Calculated properties

Calculations on a N atom occupying an O lattice site (site 8 of 8) in monoclinic aluminum tantalum niobium oxide (Al₂TaNbO₈) (Cm, #8) (12.5% N) with DD-RSH-CAM yield a computed largest energy gap near the Fermi level of 4.292 eV, a computed energy gap between occupied and unoccupied states of 4.292 eV, a cell spin magnetic moment of 1 Bohr magnetons and a maximum site-projected spin moment of 0.576 Bohr magnetons.
With HSE06, we obtain for a Zn atom occupying a Cu lattice site in tetragonal beryllium copper gallium telluride (Be₂CuGaTe₄) (I-42m, #121) (1 in 4) a computed largest energy gap near the Fermi level of 1.407 eV and a computed energy gap between occupied and unoccupied states of 0.000 eV.
Calculations on a W atom occupying a La lattice site in delafossite LaCuO₂ (1 in 8) with r²SCAN+D3(BJ) yield a computed largest energy gap near the Fermi level of 1.312 eV and a computed energy gap between occupied and unoccupied states of 0.450 eV.
With DD-r²SCANH, we obtain for V substituting for Sn in CdSnO3 (Pnma) (1 in 8) (remark: doubtful) a computed largest energy gap near the Fermi level of 3.160 eV. When undoped CdSnO3 (Pnma) is measured, the optical gap is 3.0 eV (at an unstated temperature).
With BLYP, we obtain for akimotoite (MgSiO₃) (R-3, #148) a computed largest energy gap near the Fermi level of 6.376 eV and a computed energy gap between occupied and unoccupied states of 6.376 eV. In the lab, MgSiO3 (enstatite, Pbca) shows a band gap of 8.8 eV (300 K, normal-incidence specular reflectance).
Calculations on a N atom occupying an O lattice site (site 6 of 7) in monoclinic Zn₂SeMoO₇ (P2₁, #4) (1 in 28) with HSE06 yield a computed largest energy gap near the Fermi level of 2.386 eV, a computed energy gap between occupied and unoccupied states of 2.276 eV, a cell spin magnetic moment of 1 Bohr magnetons and a maximum site-projected spin moment of 0.644 Bohr magnetons.
With DSH, we obtain for a neutral Gd vacancy in monoclinic potassium gadolinium palladium oxide (KGdPdO₃) (C2/m, #12) (36-atom cell) (remark: doubtful) a computed largest energy gap near the Fermi level of 1.355 eV, a computed energy gap between occupied and unoccupied states of 1.244 eV, a cell spin magnetic moment of 36 Bohr magnetons and a maximum site-projected spin moment of 6.983 Bohr magnetons.
With DSH, we obtain for a Cl atom occupying a Br lattice site in vacancy-ordered double perovskite Cs₂TeBr₆ (1 in 24) a computed largest energy gap near the Fermi level of 3.692 eV and a computed energy gap between occupied and unoccupied states of 3.692 eV. In experiments on undoped Cs2TeBr6 (Fm-3m), the optical gap is 2.68 eV (powder, UV-visible absorption).
Calculations on wolframite-type GaTaO4 (P2/c) with LDA+U yield a computed largest energy gap near the Fermi level of 3.341 eV and a computed energy gap between occupied and unoccupied states of 3.341 eV. When it is measured, the band gap is 4.61 eV (powder, diffuse reflectance).
Calculations on Zr substituting for Bi (6-fold site) in BiO2 (C2/c) (1 in 12) with HSE06 (remark: doubtful: the run may have ended in a false, metastable or unconverged electronic or spin state) yield a computed largest energy gap near the Fermi level of 2.298 eV and a computed energy gap between occupied and unoccupied states of 0.000 eV. When undoped BiO2 (C2/c) is measured, the optical gap is 2.0 eV (at an unstated temperature).
Calculations on a Si atom occupying a Sn lattice site in orthorhombic silver bismuth tin sulfide (AgBiSnS₄) (Imma, #74) (1 in 4) with HSE06 yield a computed largest energy gap near the Fermi level of 0.888 eV and a computed energy gap between occupied and unoccupied states of 0.888 eV.
Calculations on perovskite YScO₃ with HSE06 yield a computed largest energy gap near the Fermi level of 6.373 eV and a computed energy gap between occupied and unoccupied states of 6.373 eV. As measured, YScO3 (phase not stated) has a band gap of 5.8 eV (film, co-sputtered on Ge).
Calculations on a neutral S vacancy (site 1 of 2) in triclinic ZrS₂I₂ (P-1, #2) (30-atom cell) with GW (G₀W₀@r²SCAN) yield a computed largest energy gap near the Fermi level of 2.501 eV and a computed energy gap between occupied and unoccupied states of 2.501 eV.
Calculations on a neutral Si-on-As antisite defect in cubic Si₃As₄ (P-43m, #215) (56-atom cell) with r2SCAN yield a computed largest energy gap near the Fermi level of 0.204 eV and a computed energy gap between occupied and unoccupied states of 0.000 eV.
Calculations on tetragonal rubidium gold carbide (RbAuC₂) (P4/mmm, #123) with LC-ωPBE+SOC yield a computed largest energy gap near the Fermi level of 7.393 eV and a computed energy gap between occupied and unoccupied states of 7.393 eV.
Calculations on a Cd atom occupying a Mg lattice site in rhombohedral magnesium telluride (MgTe) (R-3m, #166) (1 in 14) with r²SCAN-L yield a computed largest energy gap near the Fermi level of 2.395 eV and a computed energy gap between occupied and unoccupied states of 2.395 eV. Experimentally, undoped MgTe (F-43m) has a band gap of 3.67 eV (2 K).
With HSE06, we obtain for orthorhombic Hf₂TiGeO₈ (Pmmm, #47) a computed largest energy gap near the Fermi level of 3.471 eV and a computed energy gap between occupied and unoccupied states of 3.471 eV.
With HSE06, we obtain for a Sn atom occupying a Si lattice site (site 2 of 7) in triclinic ordered Ge₃.₅Si₃.₅C (P1, #1) (1 in 14) a computed largest energy gap near the Fermi level of 0.220 eV and a computed energy gap between occupied and unoccupied states of 0.220 eV.
With PBE0, we obtain for a Se atom occupying a Te lattice site (next to 2 Cd, 1 Hg and 1 Zn) in orthorhombic cadmium mercury zinc telluride (Cd₂HgZnTe₄) (Pmm2, #25) (1 in 16) a computed largest energy gap near the Fermi level of 1.823 eV and a computed energy gap between occupied and unoccupied states of 1.823 eV.
With TASK, we obtain for a Hg atom occupying an Al lattice site in monoclinic gold aluminum sulfide (AuAlS₂) (C2/c, #15) (8.33% Hg) a computed largest energy gap near the Fermi level of 1.753 eV and a computed energy gap between occupied and unoccupied states of 0.000 eV.
Calculations on a neutral Zn vacancy (site 1 of 6) in monoclinic Zn₆SeTe₅ (Pm, #6) (24-atom cell) with r2SCAN yield a computed largest energy gap near the Fermi level of 1.878 eV and a computed energy gap between occupied and unoccupied states of 0.000 eV.
Calculations on a neutral K vacancy in trigonal rubidium potassium lead arsenide (RbKPb₂As₂) (P3m1, #156) (24-atom cell) with r2SCAN yield a computed largest energy gap near the Fermi level of 0.569 eV and a computed energy gap between occupied and unoccupied states of 0.000 eV.
With HSE06+D3(BJ), we obtain for a Cl atom occupying a S lattice site (site 4 of 5) in monoclinic W₃MoS₅Te₃ (Pm, #6) (1 in 10) (remark: doubtful) a computed largest energy gap near the Fermi level of 0.563 eV, a cell spin magnetic moment of 1 Bohr magnetons and a maximum site-projected spin moment of 0.356 Bohr magnetons.
With HSE06, we obtain for Cl substituting for S (next to 4 Mg) in Mg3Cd3S2Se4 (P3m1) (1 in 8) a computed largest energy gap near the Fermi level of 1.777 eV and a computed energy gap between occupied and unoccupied states of 0.000 eV.
With HSE12s, we obtain for SnHgS2 (P-3m1) a computed largest energy gap near the Fermi level of 0.269 eV and a computed energy gap between occupied and unoccupied states of 0.269 eV.
Calculations on a Br atom occupying an I lattice site (site 3 of 3) in monoclinic NbOI₃ (C2, #5) (16.7% Br) with HSE06 yield a computed largest energy gap near the Fermi level of 1.577 eV and a computed energy gap between occupied and unoccupied states of 1.577 eV.
Calculations on a N atom occupying an O lattice site (site 3 of 3) in rhombohedral barium manganese oxide (BaMnO₃) (R3m, #160) (1 in 18) with PBEsol yield a computed largest energy gap near the Fermi level of 0.363 eV and a computed energy gap between occupied and unoccupied states of 0.363 eV.
Calculations on monoclinic magnesium mercury telluride (MgHg₂Te₃) (Cm, #8) with AM05 yield a computed largest energy gap near the Fermi level of 0.507 eV and a computed energy gap between occupied and unoccupied states of 0.507 eV.
With WC, we obtain for a neutral Mn vacancy in orthorhombic magnesium manganese oxide (Mg₃MnO₄) (Cmmm, #65) (32-atom cell) (remark: doubtful) a computed largest energy gap near the Fermi level of 0.684 eV.
Calculations on a neutral Mn vacancy in a sheet of MnTeMoO6 (36-atom cell) with HISS yield a computed largest energy gap near the Fermi level of 2.890 eV, a computed energy gap between occupied and unoccupied states of 2.890 eV, a cell spin magnetic moment of 13 Bohr magnetons and a maximum site-projected spin moment of 4.375 Bohr magnetons.
With r²SCAN+rVV10, we obtain for a neutral S-on-Se antisite (site 3 of 7) in HfSn4S3Se7 (P3m1) (45-atom cell) a computed largest energy gap near the Fermi level of 0.494 eV and a computed energy gap between occupied and unoccupied states of 0.494 eV.
With evGW@r²SCAN, we obtain for neutral interstitial Ba in trigonal barium lead osmium oxide (BaPbOsO₆) (P312, #149) (27-atom cell) (remark: doubtful) a computed largest energy gap near the Fermi level of 1.330 eV and a computed energy gap between occupied and unoccupied states of 1.330 eV.